In3AlS2Se4 [P1]; DFT (LDA); ΔH_f: -0.64 eV/atom
GaCuPtLa [R3m]; MACE-MPA-0 (machine-learned potential); ΔH_f: -0.70 eV/atom
ScAsO3 [R3m]; hybrid DFT (HSE06) (remark: doubtful: it includes the strain energy of another functional's geometry); ΔH_f: -2.46 eV/atom
Ag4PdRh [Pmmm]; N12; ΔH_f: 0.09 eV/atom
Ge2SeTe [Pmm2]; SCAN; ΔH_f: -0.09 eV/atom
Ga2Ag2SrBa [P-3m1]; DFT (LDA); ΔH_f: -0.37 eV/atom
VAg3Au [Cmcm]; AM05 (remark: not the ground state; doubtful: it includes the strain energy of another functional's geometry); ΔH_f: 0.17 eV/atom
Cu3Rh [Pmm2]; optB88-vdW; ΔH_f: 0.06 eV/atom
TiZr2Te6 [C2/m]; rev-vdW-DF2; ΔH_f: -0.85 eV/atom
W5MoNb4Ta2 [Cm]; DFT (r2SCAN); ΔH_f: -0.05 eV/atom
ScSe [P63/mmc]; DFT-PBEsol; ΔH_f: -1.72 eV/atom
Zn2Zr3Hf [P4mm]; AM05; ΔH_f: -0.17 eV/atom
AlMg3Ba2 [R-3m]; mBEEF; ΔH_f: -0.10 eV/atom
AlMoTiN [P-6m2]; hybrid DFT (HSE06); ΔH_f: -0.75 eV/atom
Li2Nb2Se3O [P3m1]; DFT (r2SCAN); ΔH_f: -1.38 eV/atom
AlPS2TeSe [P1]; DFT (LDA); ΔH_f: -0.41 eV/atom
InZrMg2 [P4/mmm]; DFT (LDA); ΔH_f: -0.26 eV/atom
molybdenum disilicide [P4/mmm]; hybrid DFT (HSE06); ΔH_f: -0.08 eV/atom; vs observed: MoSi2 (I4/mmm): formation enthalpy -132 kJ/mol (298 K, Knudsen effusion)
Pd4MoW [P4/mmm]; DFT-PBEsol; ΔH_f: -0.11 eV/atom
HgSnS [P3m1]; RPA@r2SCAN (remark: doubtful: it includes the strain energy of another functional's geometry); ΔH_f: -0.23 eV/atom
CrCaF6 [R-3]; DFT-PBEsol; ΔH_f: -3.04 eV/atom
CdHgSnSiBi4 [I-4]; MS0 (remark: doubtful: it includes the strain energy of another functional's geometry); ΔH_f: 0.17 eV/atom
MgCd3Te4 [P3m1]; DFT (LDA); ΔH_f: -0.41 eV/atom
Mg2CdSO2 [Cm]; DFT-PBEsol; ΔH_f: -1.71 eV/atom
SnPbSSe [Pmm2]; DFT-PBEsol; ΔH_f: -0.48 eV/atom
Ge3Si [C2/m]; optB86b-vdW (remark: doubtful: it includes the strain energy of another functional's geometry); ΔH_f: 0.03 eV/atom
PtCu2Nb [P4/mmm]; PET-MAD-S 1.6 (machine-learned potential); ΔH_f: -0.06 eV/atom
Li2K2SeTe [P4mm]; hybrid DFT (HSE06); ΔH_f: -1.26 eV/atom
SnSi2CGe2 [Imm2]; DFT (r2SCAN); ΔH_f: 0.37 eV/atom
Al2Mg2S3Te2 [P-3m1]; r2SCAN+D3(BJ); ΔH_f: -1.19 eV/atom
Sn3Pb3Se2S4 [P1]; r2SCAN+rVV10; ΔH_f: -0.54 eV/atom
MoW2Ta2 [C2/m]; r2SCAN+SOC; ΔH_f: -0.09 eV/atom